Computed values

LaPd2As2 [#139] | revPBE | lattice parameter along the a axis: 4.375 Å | unit-cell parameter c: 10.588 Å
ferberite (FeWO4) | B3LYP (remark: in its own antiferromagnetic order) | net spin moment: 0.00 μB/atom
rhombohedral BiFeO3 [#161] | HSE06+D3, Reuss's bound, as under hydrostatic pressure | K0: 114 GPa [measured: bulk modulus = 100 GPa (powder, synchrotron XRD in a diamond anvil cell at room temperature)]
monoclinic GaTe | B3LYP (remark: it relaxed far from the starting structure; the highest of several in any direction) | long-wavelength LO phonon frequency ωLO: 263 cm^-1
chalcopyrite CdGeAs2 [I-42d] | PBE0 | θD: 277 K [measured: Debye temperature = 253 K (single crystal)]
antifluorite Li2Se [Fm-3m] | SCAN | lattice parameter along the a axis: 5.964 Å [measured: a = 6.017 Å (antifluorite)]
Ti2GeC MAX phase | optB88-vdW | P-wave velocity: 7.29 km s⁻¹ | transverse acoustic velocity: 4.34 km s⁻¹ | θD: 602 K [measured: Debye temperature = 728 K (211 MAX phase, from elastic constants)]
EuB6 [#221] | rVV10 | site-resolved spin magnetic moment of Eu: 6.65 μ_B
Mn2SiO4 [#62] | HSE06+D3 (remark: D3 may have made this false) | calculated minimum direct band gap: 3.84 eV
LiGaO2 [#33] | vdW-DF-cx | K0: 89 GPa
RbPSe6 [#29] | LAK | ΔEf: -0.40 eV atom⁻¹
graphite (C) [#194] | r²SCAN | lattice parameter along the a axis: 2.456 Å | unit-cell parameter c: 7.058 Å [measured: a = 2.46, c = 6.71 Å (hexagonal)]
diamond cubic Si [Fd-3m] | LAK | K0: 97 GPa [measured: bulk modulus = 97.7 GPa (diamond, 0 K)]
NaCl | PBE+D3 | νTO(Γ): 177 cm^-1 [measured: zone-centre TO phonon = 164 cm⁻¹ (approximate, single infrared absorption band)]
zircon-type DyVO4 | DFT-LDA | ΔEf: -3.35 eV atom⁻¹
CsPbI2Br [#62] | vdW-DF3-opt2 | lattice parameter along the a axis: 9.036 Å | b-axis length: 11.617 Å | unit-cell parameter c: 8.416 Å